Computed values

compound, space group, system, method, formation energy [eV/atom], measured
Pt0.746Ag0.254, "Fm-3m, #225", disordered solid solution, DFT (r2SCAN), 0.0, -
tetragonal ordered Ta1.5Nb0.5Se, "P4mm, #99", -, r2SCAN+rVV10, -0.6, -
rhombohedral CaMn3Br8, "R-3m, #166", -, r2SCAN+U+rVV10, -1.5, -
monoclinic Ta2IrTe6, "C2/m, #12", -, r2SCAN+rVV10, -0.3, -
D022 HfGa3, "I4/mmm, #139", -, DFT (r2SCAN), -0.4, "formation enthalpy -169.6 kJ/mol (298 K, direct synthesis calorimetry)"
Cr0.25Fe0.75B4, Pnnm, random alloy, DFT (r2SCAN), -0.1, -
Sc0.75Y0.25VO4, "I41/a, #88", disordered solid solution, DFT (r2SCAN), -3.1, -
Sc2Te1.125S1.875, "Fddd, #70", disordered solid solution, r2SCAN+rVV10, -1.9, -
cubic YCu6O8, "Fm-3m, #225", -, DFT (r2SCAN), -1.2, -
Cr0.125Ni0.875O, "Fm-3m, #225", disordered solid solution, r2SCAN+U, -1.3, -
cubic HfO2, Fm-3m, -, DFT (r2SCAN), -3.7, HfO2 (phase not stated): formation enthalpy -1114 kJ/mol (298 K)
Lu2Ru1.5Sn0.5O7, Fd-3m, random alloy, DFT (r2SCAN), -2.5, -
Ba4GeAsP3, "P-43n, #218", disordered solid solution, r2SCAN+rVV10, -1.2, -
monoclinic IrV3O9, "C2/c, #15", -, DFT (r2SCAN), -2.2, -
trigonal CdS2O6F2, "P-3, #147", -, r2SCAN+rVV10, -1.7, -
trigonal GdYCBr2, "P3m1, #156", -, r2SCAN+rVV10, -1.5, -
monoclinic AgCu2O2(SO4)2, "C2/m, #12", -, DFT (r2SCAN), -0.9, -
Ba4Nb0.75Ta1.25O9, "P63/m, #176", disordered solid solution, DFT (r2SCAN), -3.2, -
Lu0.375Gd0.625TaO4, P2/c, random alloy, DFT (r2SCAN), -3.5, -
orthorhombic Ba3ZnIn, "Cmcm, #63", -, r2SCAN+rVV10, -0.3, -
trigonal ordered Ge0.125Si0.875O2, "P3121, #152", -, DFT (r2SCAN), -2.9, -
monoclinic Bi2CoMnO6, "C2/c, #15", -, r2SCAN+U, -1.5, -
Cd0.75Zn0.25Te, "P63mc, #186", disordered solid solution, r2SCAN+rVV10, -0.5, -
Sc0.125La0.875VO4, "I41/amd, #141", disordered solid solution, DFT (r2SCAN), -3.3, -